Simulation summary

In the lab, TiIrGe (Pnma) shows a Debye temperature of 399 K (polycrystal, calorimetric, T^3 term of low-temperature specific heat). With GGA-PBEsol, we obtain for cubic TiIrGe in F-43m, No. 216 a Debye temperature from elastic wave velocities of 269.6 K.
With GGA-PBEsol, we obtain for CdIn2SiO6 in R-3 a Debye temperature from elastic wave velocities of 477.2 K.
With GGA-PBEsol, we obtain for trigonal W2Cu in P-3m1, No. 164 a Debye temperature from elastic wave velocities of 303.2 K.
Calculations on monoclinic Cs3NaAuI2Cl in Pm, No. 6 with GGA-PBEsol yield a Debye temperature from elastic wave velocities of 81.42 K.
Calculations on L10 TaIr with AM05 yield a Debye temperature from elastic wave velocities of 333.1 K.
With GGA-PBEsol, we obtain for cubic Ca2AgIn in Fm-3m, No. 225 a Debye temperature from elastic wave velocities of 222.8 K.
With GGA-PBEsol, we obtain for trigonal Al6P2AsSb3 in P3m1, No. 156 a Debye temperature from elastic wave velocities of 346.2 K.
Calculations on tetragonal TiTa2Mn in P4/mmm, No. 123 with HSE06 hybrid DFT yield a Debye temperature from elastic wave velocities of 388.4 K.
With GGA-PBEsol, we obtain for cubic CaYCuAg in F-43m, No. 216 a Debye temperature from elastic wave velocities of 261.3 K.
Calculations on orthorhombic Pb2CuS3 in Immm, No. 71 with HSE06 hybrid DFT yield a Debye temperature from elastic wave velocities of 223.8 K.
With HSE06 hybrid DFT, we obtain for SrPb4Se5 in Immm a Debye temperature from elastic wave velocities of 209.6 K.
Calculations on Ba4BiTe2I in I4/mmm with GGA-PBEsol yield a Debye temperature from elastic wave velocities of 158.7 K.
Calculations on rhombohedral Mg2HgZnS4 in R3m, No. 160 with GGA-PBEsol yield a Debye temperature from elastic wave velocities of 256.0 K.
With PET-MAD-S 1.6 (machine-learned potential), we obtain for orthorhombic SnGe3Si6 in Imm2, No. 44 a Debye temperature from elastic wave velocities of 406.6 K.
Calculations on orthorhombic In2Al3As2Sb3 in Imm2, No. 44 with PET-MAD-S 1.6 (machine-learned potential) yield a Debye temperature from elastic wave velocities of 257.0 K.
With DFT-LDA, we obtain for tetragonal Sn2PbC in I-42d, No. 122 a Debye temperature from elastic wave velocities of 263.1 K.
Calculations on monoclinic In2AlAs2P in Cm, No. 8 with PET-OMat-S (machine-learned potential) yield a Debye temperature from elastic wave velocities of 290.1 K.
Calculations on rhombohedral Pb3CdS4 in R-3m, No. 166 with GGA-PBEsol yield a Debye temperature from elastic wave velocities of 218.2 K.
Calculations on tetragonal TaZn2Si in P4/mmm, No. 123 with HSE06 hybrid DFT yield a Debye temperature from elastic wave velocities of 342.7 K.
Calculations on rhombohedral Cd3HgS3Te in R3m, No. 160 with vdW-DF yield a Debye temperature from elastic wave velocities of 156.6 K.
With vdW-DF3-opt2, we obtain for trigonal Cs2AgRhCl6 in P-3m1, No. 164 a Debye temperature from elastic wave velocities of 133.6 K.
Calculations on rhombohedral Sc2ZnSiO6 in R3, No. 146 with GGA-PBEsol yield a Debye temperature from elastic wave velocities of 603.0 K.
With LAK, we obtain for trigonal YScAlN3 in P3m1, No. 156 a Debye temperature from elastic wave velocities of 728.9 K.
With GGA-PBEsol, we obtain for Ta3W4Nb in Pmm2 a Debye temperature from elastic wave velocities of 275.9 K.
Calculations on cubic TiRu2In in Fm-3m, No. 225 with GGA-PBEsol yield a Debye temperature from elastic wave velocities of 376.4 K.
With GGA-PBEsol, we obtain for hexagonal HfSiC2 in P63mc, No. 186 a Debye temperature from elastic wave velocities of 390.3 K.
Calculations on triclinic K2SeSO5 in P1, No. 1 with GGA-PBEsol yield a Debye temperature from elastic wave velocities of 212.6 K.
With GGA-PBEsol, we obtain for Zn2Si in Immm a Debye temperature from elastic wave velocities of 215.8 K.
With HSE06 hybrid DFT, we obtain for Ga3AlN3Sb in Amm2 a Debye temperature from elastic wave velocities of 430.8 K.
With HSE06 hybrid DFT, we obtain for rhombohedral Sr2PtAl in R3m, No. 160 a Debye temperature from elastic wave velocities of 116.7 K.
With GGA-PBEsol, we obtain for tetragonal HfTiAgCu in P4mm, No. 99 a Debye temperature from elastic wave velocities of 326.4 K.
Calculations on tetragonal Cd2GeTe4 in I-4, No. 82 with GGA-PBEsol yield a Debye temperature from elastic wave velocities of 169.3 K.